{"compound": "Sc₅CSe₄", "space_group": "I4/m, tetragonal", "method": "r²SCAN", "formation enthalpy [eV/atom]": -1.65}
{"compound": "Sr₃Ir₇Ga₂ intermetallic", "space_group": "R3̄m, rhombohedral", "method": "r²SCAN", "formation enthalpy [eV/atom]": -0.47}
{"compound": "CoClF₂", "space_group": "P1̄, triclinic", "method": "r2SCAN+U+rVV10", "formation enthalpy [eV/atom]": -1.67}
{"compound": "Gd2Zn2SbAsO2", "space_group": "P4mm", "method": "r²SCAN", "formation enthalpy [eV/atom]": -1.91}
{"compound": "nickel zinc germanide (Ni₆ZnGe)", "space_group": "P6̄m2, hexagonal", "method": "r²SCAN", "formation enthalpy [eV/atom]": -0.16}
{"compound": "silver manganese selenide (Ag₆MnSe₄)", "space_group": "I4̄2m, tetragonal", "method": "r²SCAN", "formation enthalpy [eV/atom]": -0.23}
{"compound": "titanium gallium carbide (Ti₆Ga₂C)", "space_group": "Fm3̄m, cubic", "method": "r²SCAN", "formation enthalpy [eV/atom]": -0.51}
{"compound": "α-ScO(OH)", "space_group": "Pnma", "method": "r²SCAN", "formation enthalpy [eV/atom]": -2.82, "measured": "ScO(OH) (orthorhombic): formation enthalpy -1093.3 kJ/mol (298 K)"}
{"compound": "sodium lead fluoride (Na₂PbF₄)", "space_group": "Fd3̄m, cubic", "method": "r²SCAN", "formation enthalpy [eV/atom]": -2.71}
{"compound": "calcium zirconium arsenide (CaZrAs)", "space_group": "I4/mmm, tetragonal", "method": "r²SCAN", "formation enthalpy [eV/atom]": -1.02}
{"compound": "cesium silver platinum bromide (CsAgPtBr₆)", "space_group": "P312, trigonal", "method": "r2SCAN+rVV10", "formation enthalpy [eV/atom]": -0.72}
{"compound": "CsK₂Bi intermetallic", "space_group": "Fm3̄m, cubic", "method": "r2SCAN+rVV10", "formation enthalpy [eV/atom]": -0.55}
{"compound": "NiICl4", "space_group": "C2/c", "method": "r2SCAN+U+rVV10", "formation enthalpy [eV/atom]": -0.52}
{"compound": "lead tin chloride (Pb₃SnCl₈)", "space_group": "C2, monoclinic", "method": "r2SCAN+rVV10", "formation enthalpy [eV/atom]": -1.35}
{"compound": "Sr2MgSbO6", "space_group": "Fm-3m", "method": "r²SCAN", "formation enthalpy [eV/atom]": -2.48}
{"compound": "PdSn2", "space_group": "Fm-3m", "method": "r²SCAN", "formation enthalpy [eV/atom]": -0.34, "measured": "PdSn2 (I41/acd): formation enthalpy -150 kJ/mol (at 300 K, by direct drop calorimetry)"}